DFT results

compound, space group, system, theory, result, measured
Hg3BeSe4, "I-42m, No. 121", -, r2SCAN+rVV10, formation energy per atom -0.39 eV/atom, -
InGaBi2, "P-4m2, No. 115", (101) surface, r2SCAN+rVV10, specific surface energy 0.49 J m-2, -
Mg2ZrO4, C2/m, (11-1) surface, DFT (r2SCAN), specific surface energy 1.04 J m-2, -
rock-salt lead monotelluride, "Fm-3m, No. 225", -, Boltzmann equation in r2SCAN+rVV10, "fraction of the phonon thermal conductivity carried by interband tunneling at 300 K (r2SCAN BTE) 5.00 %; ratio of κ_L in the most conductive direction to that in the least conductive at 300 K (Boltzmann transport, r²SCAN) 1.00; r2SCAN BTE phonon thermal conductivity κ_ph in the direction of poorest heat conduction at 300 K 1.86 W/(m K); average relative linewidth ⟨Γ/ω⟩ at 300 K from the r2SCAN phonon Boltzmann equation 4.90 %; orientation-averaged phonon thermal conductivity at 300 K from r²SCAN Boltzmann transport calculations 1.86 W/(m K)", "thermal conductivity = 1.73 W/(m K) (polycrystal, 295 K, less the electrons' part, laser flash)"